First-principles data

PET-OMAD-S (machine-learned potential) predicts that CsLiSe in P4/nmm, No. 129 has a volume of 27.9 Å³/atom.
r2SCAN meta-GGA gives BeZn2CdSe4 in P-42m a volume of 22.6 Å³/atom.
r2SCAN+SOC gives chalcopyrite CuTlTe2 a volume of 31.3 Å³/atom.
rVV10 gives PdCu2Sn2 in P-6m2, No. 187 a volume of 19.2 Å³/atom.
HSE06 hybrid DFT gives Zr2Co2Ag in Immm (-0.75% biaxial strain in the (001) plane) (remark: doubtful: it relaxed to a cell whose proportions differ from the given one's by over 8%) a volume of 17.5 Å³/atom.
HSE06 hybrid DFT predicts that ordered MgTe0.5S0.5 in Cm, No. 8 has a volume of 27.7 Å³/atom.
PET-OMat-S (machine-learned potential) predicts that RuIr2 in P-3m1 has a volume of 14.3 Å³/atom.
SevenNet-l3i5 (machine-learned potential) gives ZrNbAl6 in C2/m, No. 12 a volume of 16.8 Å³/atom.
PET-OMat-S (machine-learned potential) gives VTaCN in P31m, No. 157 a volume of 10.8 Å³/atom.
r2SCAN meta-GGA gives TaMo2Cu6Al3 in Cmmm, No. 65 a volume of 13.3 Å³/atom.
r2SCAN+D3(BJ) predicts that Te2As2S in R-3m, No. 166 has a volume of 25.4 Å³/atom.
DFT (PBEsol) predicts that Mo2GeSi3 in Cm has a volume of 13.7 Å³/atom.
r2SCAN meta-GGA gives CaLaNi2Si4 in Amm2, No. 38 (at 6 GPa) a volume of 16.5 Å³/atom.
PET-OMat-S (machine-learned potential) predicts that LaCd3Al2 in P6/mmm, No. 191 has a volume of 23.2 Å³/atom.
EAM (force field) gives WAl in Fd-3m, No. 227 a volume of 17.3 Å³/atom.
r2SCAN+D3(BJ) predicts that GeAsSe in Pnna, No. 52 (uniaxial strain ε = +1.5% along [010]) has a volume of 25.8 Å³/atom. In experiments on unstrained GeAsSe (Pnna), the volume is 24.94 Å³/atom (diffraction).
rev-vdW-DF2 gives In3GaSe2S2 in R3m, No. 160 ((0001) plane strained biaxially by -1%) a volume of 26.6 Å³/atom.
DFT-LDA gives Cd4ZnSeTe4 in I-4m2, No. 119 ((001) plane strained biaxially by -2.25%) a volume of 30.7 Å³/atom.
r2SCAN+D3(BJ)-ATM predicts that ZnCd3SeS2Te in Cm, No. 8 has a volume of 26.6 Å³/atom.
BLYP gives TiNbC in Cm a volume of 14.2 Å³/atom.
DFT (PBEsol) gives Zr2N2Se in C2/m, No. 12 a volume of 15.0 Å³/atom.
r2SCAN meta-GGA gives Sc3Au in Pm-3n, No. 223 a volume of 20.8 Å³/atom.
PET-MAD-S 1.6 (machine-learned potential) gives potassium lutetium sulfide in P-3m1, No. 164 a volume of 24.9 Å³/atom. In experiments on KLuS2 (R-3m), the volume is 24.61 Å³/atom (301 K, diffraction).
DFT (PBEsol) gives MgHgSe2 in I-42d (-1% uniaxial strain along [001]) a volume of 27.4 Å³/atom.
vdW-DF3-opt1 predicts that ZrIr2Zn in P4/mmm has a volume of 15.4 Å³/atom.
DFT (PBEsol) predicts that GaAl2SbAs2 in Imm2, No. 44 has a volume of 24.8 Å³/atom.
r2SCAN meta-GGA predicts that strontium hexafluorosilicate in R-3, No. 148 has a volume of 13.7 Å³/atom.
DFT (PBEsol) predicts that silica in P2_1/c, No. 14 ((001) plane strained biaxially by -1.6%) has a volume of 14.5 Å³/atom. Measurements on unstrained SiO2 (P3221) find a volume of 12.55 Å³/atom (diffraction).
HSE06 hybrid DFT predicts that BaSr3Cu4Sb4 in C2/m, No. 12 has a volume of 27.1 Å³/atom.
rev-vdW-DF2 gives GaBNAs in P-6m2, No. 187 (at 1 GPa) a volume of 15.7 Å³/atom.
r2SCAN meta-GGA gives Sr2GeO4 in Ama2 a volume of 15.5 Å³/atom.
MACE-MPA-0 (machine-learned potential) gives TiMo2Nb3C3 in R3, No. 146 a volume of 13.2 Å³/atom.